rhombohedral Ba₃Y₄O₉ in R3, +2.4% biaxial strain in the (0001) plane by DFT-PBEsol → lattice constant a 6.192 Å, c-axis length 24.95 Å, density 5.481 g/cm³, average nearest-neighbor distance ⟨d_NN⟩ 2.321 Å, minimum distance from Y to its nearest neighbors 2.215 Å, longest Y bond length in the first coordination shell 2.441 Å [experiment: unstrained Ba3Y4O9 (R3): a = 6.11, c = 25.187 Å (293 K, X-ray and neutron powder diffraction)]
tetragonal Zr₂PdCu in P4/mmm by DFT (r2SCAN) → lattice constant a 3.333 Å, c-axis length 6.449 Å, density 8.170 g/cm³, average nearest-neighbor distance ⟨d_NN⟩ 2.842 Å, minimum distance from Pd to its nearest neighbors 2.883 Å, longest Pd bond length in the first coordination shell 3.333 Å